Computed values

1. Ga3PAs2 (I-4m2): LAK conduction-band effective mass 0.08 m_0
2. TiPtSi4 (R-3m): PBEsol V/N 15.7 Å3/atom
3. ordered GaP0.5As0.5 (Pm), Pm order with 44% unlike pairs: GFN1-xTB (tight binding) relative energy taking the Pm atomic ordering with 56% unlike-species pairs as zero 2.865 meV atom⁻¹
4. MnFe2PdNi2 (Cm): PBEsol total magnetic moment per atom 1.70 Bohr magnetons per atom
5. ordered Cd0.875Hg0.125Se0.75Te0.25 (Amm2): PET-OMAD-S (machine-learned potential) compression modulus 48 GPa
6. BiSb3Te6, two-dimensional (2D) nanosheet, +1% biaxial strain in its plane: PBEsol average nearest-neighbor distance 3.017 Å, distance between the outermost atomic planes 7.335 Å, d_min(Te–first shell) 2.952 Å, distance from Te to its farthest first-shell neighbor 3.206 Å
7. C3Si (P3m1): GFN1-xTB (tight binding) V/N 8.3 Å3/atom
8. RuTaO4 (P21/c): PBEsol V/N 10.1 Å3/atom
9. Sn2OF2 (C2/m), +0.5% biaxial strain in the (001) plane: LDA V/N 17.0 Å3/atom [measured: unstrained Sn2OF2 (C2/m): volume = 18.87 Å³/atom (diffraction)]
10. rhombohedral lanthanum gallate (R-3c): PBE heat of formation -2.61 eV per atom
11. Ag2CuSn (P21/m), +1% uniaxial strain along [001], other dimensions held: LDA (VWN) D(E) averaged from about 0.2 eV below to about 0.2 eV above EF 0.251 states/eV per atom
12. LiSrTiH6 (F-43m): PBEsol total magnetic moment per atom 0.11 Bohr magnetons per atom